sinoite (Si2N2O) (biaxial ε∥ = +3%, (001) plane) was studied in DFT-r2SCAN, where its calculated smallest direct gap equals 5.206 eV.

Within BEEF-vdW, cubic CrFeCoSi [No. 216] is found to have a net moment of 0.75 μB/atom. When CrFeCoSi (alloy, Fm-3m) is measured, the saturation moment per atom is 0.705 μB (saturation magnetization).